Calculated properties

| compound | space group | case | theory | remark | cell volume per atom [Å³ per atom] | measured |
|---|---|---|---|---|---|---|
| WTi2TaC4 | R3m | - | GGA-PBEsol | - | 10.2 | - |
| Ni2AgCuIn2 | P3m1 | -2% biaxial strain parallel to (11-20) | HSEsol | - | 14.4 | - |
| WN | Cm | - | PET-OMat-S (machine-learned potential) | - | 11.1 | WN (P-6m2): volume 10.23 Å³/atom (diffraction) |
| InGa4As5 | I-4m2 | - | GFN1-xTB (tight binding) | - | 24.3 | - |
| Sn2S3Se | Imm2 | - | PET-OMAD-S (machine-learned potential) | - | 23.7 | - |
| TiNi2Si2 | I4/mmm | - | PET-OMat-S (machine-learned potential) | - | 12.9 | - |
| Zn2SSe | R3m | - | PET-MAD-S 1.6 (machine-learned potential) | - | 21.1 | - |
| In2SMoO8 | Cmmm | - | r²SCAN+D3(BJ) | - | 10.9 | - |
| zincblende cadmium(II) telluride | F-43m | - | PBEsol+D3 | - | 33.4 | volume 34.01 Å³/atom (diffraction) |
| KCsAl2Si2 | P4mm | - | r²SCAN | - | 28.3 | - |
| In3AlAs2Sb2 | P3m1 | - | rev-vdW-DF2 | - | 30.8 | - |
| CaRuCoAs2 | I-4m2 | - | HSE12+SOC | doubtful: it relaxed to a cell whose proportions differ from the given one's by over 8% | 16.6 | - |
| Cu4Zr2Se3S3 | Cm | -1.5% biaxial strain in the (001) plane | GGA-PBEsol | - | 19.0 | - |
| ZnPdNiIn | F-43m | - | r²SCAN | - | 14.7 | - |
| MoPt2-type WPt2 | - | +1% biaxial strain parallel to (001) | GGA-PBEsol | - | 15.2 | - |
| InCdBiCl6 | P312 | - | HSE06 | - | 33.1 | - |